r²SCAN run on rocksalt TiN finished: e-ph coupling constant = 0.761, electron mean free path λ (300 K) = 3.696 nm
PBEsol run on B2 MgY (Pm-3m) (remark: doubtful) finished: e-ph coupling constant = 0.538
r²SCAN run on Ti (Fm-3m, #225), external pressure of 4 GPa finished: e-ph coupling constant = 1.114, electron mean free path λ (300 K) = 1.762 nm; vs observed: Ti (hcp, P63/mmc) at ambient pressure: electron–phonon coupling constant 0.38
PBEsol run on WCo2Al (P4/mmm, #123) (remark: doubtful) finished: e-ph coupling constant = 0.149
r²SCAN run on TaNbMo2 (Fm-3m, #225), keeping the TaWMo2 lattice finished: e-ph coupling constant = 0.266, electron mean free path λ (300 K) = 16.95 nm
r²SCAN run on ScP (Fm-3m), on the lattice of ScAs (remark: doubtful) finished: e-ph coupling constant = 0.112, electron mean free path λ (300 K) = 25.88 nm
r²SCAN run on LaB6 (Pm-3m, #221), external pressure of 5 GPa finished: e-ph coupling constant = 0.211, electron mean free path λ (300 K) = 27.00 nm; vs observed: LaB6 (Pm-3m) at ambient pressure: electron–phonon coupling constant 0.33 (by McMillan's formula, from superconducting transition temperature)
PBEsol run on kotulskite (PdTe) (P6_3/mmc, #194) (remark: doubtful) finished: e-ph coupling constant = 0.636; vs observed: electron–phonon coupling constant 0.7 (polycrystal, by McMillan's formula, McMillan formula from Tc and a Debye temperature of 200 K)
r²SCAN run on LiPt7 (Fm-3m, #225) finished: e-ph coupling constant = 0.491, electron mean free path λ (300 K) = 5.983 nm
r²SCAN run on CsCl-type TiRu, external pressure of 4.5 GPa finished: e-ph coupling constant = 0.129, electron mean free path λ (300 K) = 38.08 nm
r²SCAN run on Li3In2 (R-3m), +4.5% shear strain between [1-100] and [0001] finished: e-ph coupling constant = 0.332, electron mean free path λ (300 K) = 14.53 nm
r²SCAN run on L12 ScAl3 finished: e-ph coupling constant = 0.201, electron mean free path λ (300 K) = 22.67 nm
PBEsol run on AlB2-type HfB2 (P6/mmm, #191), applied [1-100]–[11-20] shear of +1.5% finished: e-ph coupling constant = 0.124, electron mean free path λ (300 K) = 48.73 nm
PBEsol run on Cu (Fm-3m, #225), external pressure of 3 GPa finished: e-ph coupling constant = 0.114, electron mean free path λ (300 K) = 41.88 nm; vs observed: Cu (Fm-3m) at ambient pressure: electron–phonon coupling constant 0.08 (femtosecond pump-probe reflectivity)
r²SCAN run on fluorite-type AuGa2 finished: e-ph coupling constant = 0.573, electron mean free path λ (300 K) = 10.96 nm; vs observed: electron–phonon coupling constant 0.442 (fluorite, single crystal, by McMillan's formula, from measured Tc, assuming mu* = 0.1)
PBEsol run on TaWN2 (Imm2) finished: e-ph coupling constant = 0.613, electron mean free path λ (300 K) = 5.280 nm
PBEsol run on AlB2-type ZrB2 (P6/mmm), -1% biaxial strain in the (10-10) plane finished: e-ph coupling constant = 0.112, electron mean free path λ (300 K) = 53.85 nm
r²SCAN run on B2 YAu finished: e-ph coupling constant = 0.566, electron mean free path λ (300 K) = 4.877 nm
r²SCAN run on fcc Ir (Fm-3m, #225) finished: e-ph coupling constant = 0.429, electron mean free path λ (300 K) = 8.518 nm; vs observed: electron–phonon coupling constant 0.34 (by McMillan's formula, from Tc and Debye temperature with mu* = 0.13)
PBEsol run on Na (Fm-3m, #225) finished: e-ph coupling constant = 0.167, electron mean free path λ (300 K) = 41.14 nm; vs observed: Na (Im-3m): electron–phonon coupling constant 0.16 (empirical, from tunnelling, Tc and specific heat)
PBEsol run on C15 ZrZn2 (Fd-3m, #227) (remark: doubtful: the k-mesh, or the interpolation on it, may be too coarse) finished: e-ph coupling constant = 0.731
PBEsol run on Al3N2P (P3m1, #156) (remark: doubtful) finished: e-ph coupling constant = 0.377
PBEsol run on B32 LiZn finished: e-ph coupling constant = 0.401, electron mean free path λ (300 K) = 12.41 nm
r²SCAN run on L12 NbIr3 finished: e-ph coupling constant = 0.224, electron mean free path λ (300 K) = 20.23 nm